Compound, Space group, System, Functional, Remark, Result, observed
ScGa2AlO6, Cm, at 10 GPa, PBE, -, computed direct band gap 3.318 eV, -
SnBi2Te4, -, sheet, PBE, -, mean in-plane stiffness (2D Young's modulus) 70.75 N/m, -
Pb3GeSe4, Pm-3m, -, PET-MAD-S 1.6 (machine-learned potential), -, isotropic aggregate V_P 3.349 km s⁻¹; shear sound speed (polycrystalline) 1.829 km s⁻¹; Debye temperature Θ_D from the average sound velocity 199.8 K, -
cubic perovskite calcium titanium trioxide, -, at 1.5 GPa, r2SCANh, -, computed direct band gap 3.683 eV, "CaTiO3 (orthorhombic perovskite, Pnma) at ambient pressure: smallest direct gap = 3.5 eV (Gamma-Gamma, approximate)"
Ti2WGe6, C222, "+3% biaxial strain in the (001) plane, other dimensions held", MACE-MPA-0 (machine-learned potential), -, strain energy E_s 26.29 meV/atom; half-trace of the in-plane stress tensor (compression negative) 8.358 GPa, -
CuSnO2, P4/nmm, -, r2SCAN, doubtful: it includes the strain energy of another functional's geometry, formation energy per atom -0.9 eV per atom, -
SnSi5Ge6, P3m1, "+3% biaxial strain in the (0001) plane, other dimensions held", r2SCAN, -, strain energy E_s 23.64 meV/atom; half-trace of the in-plane stress tensor (compression negative) 5.235 GPa, -
zirconium orthogermanate, P4/mmm, -, MACE-MPA-0 (machine-learned potential), without LO-TO splitting, top zone-centre optical mode 626 cm^-1, "ZrGeO4 (I41/a): highest zone-centre phonon = 802 cm⁻¹ (powder, Raman spectroscopy)"
Pd2AgLi, Fm-3m, on the lattice of Pd2AgCu, PBEsol, -, average Fermi velocity 3.264 10⁵ m/s, -
rock-salt PbTe, Fm-3m, -, PBEsol, without LO-TO splitting, top zone-centre optical mode 46 cm^-1, "highest zone-centre phonon = 31.69 cm⁻¹ (300 K, zone-centre TO phonon)"
TaWMo2Si8, Cmm2, at 3 GPa, PBE, -, mean atomic volume 14 A^3/atom, -
molybdenum(IV) sulfide, -, "sheet, +1% uniaxial strain in its plane, at right angles to a shortest lattice vector", HSE06, -, CBM depth below vacuum 4.3 eV, -
Ge2Bi2S2Te3, Cm, -, r2SCAN, -, avg. NN distance at the Bi site (6 neighbors) 3.061 angstrom, -
lead fluosilicate, R-3, -, SevenNet-0 (machine-learned potential), -, formation energy per atom -2.9 eV per atom, -
Al2NiAg, R3m, on the lattice of Co2NiAg, PBEsol, -, average nearest-neighbor distance 2.461 angstrom; avg. NN distance at the Al site (12 neighbors) 2.583 angstrom, -
SnCO4, I-4, -2.4% biaxial strain in the (001) plane, PBE0@PBE, -, computed direct band gap 5.682 eV, -
Zr6CN3, R3, +0.75% uniaxial strain along [0001], LDA, -, density of states within about 0.2 eV of the Fermi energy 0.593 states/eV per atom; strain energy E_s 0.762 meV/atom; uniaxial tensile stress (negative in compression) 2.328 GPa, -
ZrWSi4, C2/m, -, PET-MAD-S 1.6 (machine-learned potential), -, frequency of the lowest Γ-point optical mode (negative values denote imaginary frequencies) 175.9 cm^-1, -
AlVO2Se2, Cmmm, -, TPSS, -, magnetization M 0.2 μB per atom, -
Fe3O4, F-43m, -, AM05, -, magnetization M 1.2 μB per atom, "Fe3O4 (magnetite): saturation moment per atom = 0.581 μB (at saturation, towards absolute zero)"
ordered Sn0.5Si0.5Se2, F-43m, -, PBE, -, mass density 2.006 g/cm^3; average nearest-neighbor distance 2.350 angstrom; lattice constant a 11.53 angstrom; Se-site bond distance averaged over the first neighbor shell 2.276 angstrom, -
ordered In0.5Al0.5P, P-4m2, -, PBEsol, -, low-frequency dielectric constant 12, -
ThPtSn, F-43m, -, AM05, -, electron band mass 0.31 m_e, -
MgZn4CuO6, P3m1, on the lattice of MgZn4CdO6, r2SCAN, -, density of states within about 0.4 eV of the Fermi energy 0.177 states/eV per atom; spin polarization near the Fermi level -81.61 %; max. atomic spin moment m_s 0.631 Bohr magnetons, -